Simulation summary

lithium tungstate-IV (No. 15)
functional: HSE
calculated band gap: 5.29 eV
experiment: Li2WO4 (R-3): optical gap 4.1 eV (direct allowed Tauc fit, UV-Vis Kubelka-Munk Tauc plot)

RbKMg2F6 (Fm-3m)
functional: HSE
volume: 13.2 Å³/atom

CoBe2 (P6422)
functional: r²SCAN
net moment: 0.10 μB/atom

As3 Cl1 Hg2 (No. 15)
functional: HSE
calculated band gap: 1.54 eV

ordered In0.75Ga0.25P (No. 121)
functional: HSE
calculated least direct gap: 1.61 eV
experiment: In0.75Ga0.25P (P63mc): band gap 1.6 eV (nanostructure, 10 K, photoluminescence assigned to band-to-band emission)

Ra2CrWO6 (I4/mmm)
functional: r²SCAN+U
volume: 14.5 Å³/atom

Be2 Ca1 P2 (No. 164)
functional: r²SCAN+rVV10
calculated band gap: 0.97 eV

Fe3 K1 O6 (No. 63)
functional: r²SCAN+U
energy of formation: -1.48 eV/atom